DFT results

r2SCAN+rVV10 gives a neutral vacant Si site (Va_Si) in silica (No. 140) (24-atom cell, Si-rich) (remark: doubtful: it includes the strain energy of another functional's geometry) a formation energy of 13.9 eV.
rSCAN predicts that Sn substituting for Si in Si4GeC3 (P-43m) (1 in 16) (remark: doubtful) has a density of states within about 0.4 eV of the Fermi level of 0.093 states/eV per atom.
r2SCAN predicts that YAgMg (No. 189) has a lattice constant a of 7.099 Å, a lattice constant c of 4.832 Å, a density of 5.221 g/cm³, a mean distance to the nearest neighbour of 2.922 Å and a mean distance from Ag to its 6 nearest neighbours of 2.877 Å. Experimentally, it has a = 7.661, c = 4.138 Å (diffraction).
SevenNet-0 (machine-learned potential) gives yttrium indium oxide (No. 6) a volume of 13 Å³/atom. In the lab, YInO3 (P63cm) shows a volume of 13.86 Å³/atom (diffraction).
PBE gives neutral Al on the In site (Al_In) (site 1 of 2) in In2AlN3 (No. 156) (24-atom cell, from the pure elements) (remark: doubtful: it includes the strain energy of another functional's geometry) a formation energy of -3.4 eV.
r2SCAN gives Ga2Al2As3P (No. 42) a bulk modulus of 78 GPa.
PET-OMat-S (machine-learned potential) gives a neutral vacant Nb site (Va_Nb) in a sheet of niobium disulfide (36-atom cell, S-rich) a formation energy of 2.4 eV.
r2SCAN predicts that a neutral vacant B site (Va_B) (next to 2 As and 2 P) in B3P2As (No. 119) (30-atom cell) has a mean outward shift of the defect site's first shell of neighbours of -0.044 Å and a largest shift of a host atom of 0.191 Å.
PBE predicts that Al5AsSb4 (No. 160) (remark: doubtful: it includes the strain energy of another functional's geometry) has a formation energy of -0.2 eV/atom.
HSE06 gives zinc silicon nitride (No. 160) a theoretical widest gap near the Fermi level of 1.982 eV and a theoretical gap between filled and empty levels of 1.982 eV.
revPBE predicts that the (11-20) surface of MgZnO2 (P3m1) (4.9 Å film) has a theoretical band gap of 2.3 eV. In the lab, MgZnO2 (alloy, P63mc) shows a band gap of 4.5 eV (film).
GFN1-xTB (tight binding) predicts that N incorporated on the C sublattice (N_C) in silicon carbide (No. 139) (under +2% of biaxial strain in the (001) plane, 1 in 16) (remark: doubtful: it relaxed to a cell whose proportions differ from the given one's by over 8%) has a density of states within about 0.4 eV of the Fermi level of 0.060 states/eV per atom.